Simulation summary

crystal; symmetry; case; experiment; method; result
HfSe2; Fm-3m; -; HfSe2 (P-3m1): density 7.46 g/cm³; PBEsol; "density 8.259 g/cm³; mean distance to the nearest neighbour 2.801 Å; lattice constant a 6.468 Å; mean distance from the Se site to its 4 nearest neighbours 2.801 Å"
InSb3SeTe5; Cm; -; -; PBE+D3(BJ); "density 6.680 g/cm³; mean distance to the nearest neighbour 2.862 Å; lattice constant a 15.40 Å; lattice constant b 4.279 Å; lattice constant c 9.029 Å; β of the conventional cell 90.13 °"
ordered PbS0.5Se0.5; R-3m; -; -; PBEsol; "density 8.074 g/cm³; mean distance to the nearest neighbour 2.981 Å; lattice constant a 4.244 Å; lattice constant c 20.78 Å; mean distance from the Pb site to its 6 nearest neighbours 3.001 Å"
ZrNbCN; R3m; -; -; PBEsol; "density 7.614 g/cm³; mean distance to the nearest neighbour 2.232 Å; lattice constant a 3.184 Å; lattice constant c 15.66 Å; mean distance from the Zr site to its 6 nearest neighbours 2.281 Å"
Si3TiO8; P-43m; -; -; PBEsol; "density 4.371 g/cm³; mean distance to the nearest neighbour 1.877 Å; lattice constant a 4.623 Å; mean distance from the Si site to its 8 nearest neighbours 1.993 Å"
strontium aluminum niobate; P4/mmm; -; -; PBEsol; "density 5.453 g/cm³; mean distance to the nearest neighbour 2.075 Å; lattice constant a 3.917 Å; lattice constant c 7.765 Å; mean distance from the Al site to its 6 nearest neighbours 1.949 Å"
vanadium disulfide; P-3m1; -; a = 3.22 Å; PBE+D3(BJ); "density 3.990 g/cm³; mean distance to the nearest neighbour 2.332 Å; lattice constant a 3.139 Å; lattice constant c 5.613 Å; mean distance from the V site to its 6 nearest neighbours 2.332 Å"
Pb4C3Ge; P-43m; -1.5% [110] uniaxial strain; -; PBE; "density 8.785 g/cm³; mean distance to the nearest neighbour 2.405 Å; shortest distance from Ge to its first shell of neighbours 2.606 Å; longest distance from Ge to its first shell of neighbours 2.610 Å; mean transverse strain 0.406 %"
gallium tantalate; Cmc21; -; -; PBE; "density 6.714 g/cm³; mean distance to the nearest neighbour 1.906 Å; lattice constant a 3.728 Å; lattice constant b 16.15 Å; lattice constant c 5.172 Å; mean distance from the Ga site to its 6 nearest neighbours 2.170 Å"
BaPbHfZrO6; Pmmm; -; -; PBEsol; "density 8.256 g/cm³; mean distance to the nearest neighbour 2.241 Å; lattice constant a 4.150 Å; lattice constant b 5.866 Å; lattice constant c 5.867 Å; mean distance from the Pb site to its 12 nearest neighbours 2.935 Å"
zeta-Ta4C3; R-3m; -; a = 3.116, c = 30 Å (laitakarite type); PBEsol; "density 14.84 g/cm³; mean distance to the nearest neighbour 2.183 Å; lattice constant a 3.111 Å; lattice constant c 30.44 Å; mean distance from the Ta site to its first shell of neighbours 2.199 Å"
ordered ZnS0.5Se0.5; P-4m2; -; -; PBEsol; "density 4.829 g/cm³; mean distance to the nearest neighbour 2.361 Å; lattice constant a 3.889 Å; lattice constant c 5.498 Å; shortest distance from Zn to another atom 2.339 Å"
Nb3Sb; Pm-3n; -; density 9.126 g/cm³ (β-W), a = 5.263 Å (β-W); PBE; "density 8.973 g/cm³; mean distance to the nearest neighbour 2.724 Å; lattice constant a 5.292 Å; mean distance from the Nb site to its 14 nearest neighbours 3.075 Å"
NbSi3C2Ge2; P3m1; -; -; PBEsol; "density 5.069 g/cm³; mean distance to the nearest neighbour 2.115 Å; lattice constant a 3.084 Å; lattice constant c 13.78 Å; mean distance from the Nb site to its 10 nearest neighbours 2.910 Å"
scandium aluminate; R32; -; ScAlO3 (perovskite, Pnma): density 4.28 g/cm³; PBEsol; "density 3.959 g/cm³; mean distance to the nearest neighbour 1.956 Å; lattice constant a 5.068 Å; lattice constant c 13.57 Å; mean distance from the Al site to its 6 nearest neighbours 1.952 Å"
LaIn3; Pm-3m; -; a = 4.739 Å; PBE; "density 7.259 g/cm³; mean distance to the nearest neighbour 3.394 Å; lattice constant a 4.800 Å; mean distance from the In site to its 12 nearest neighbours 3.394 Å"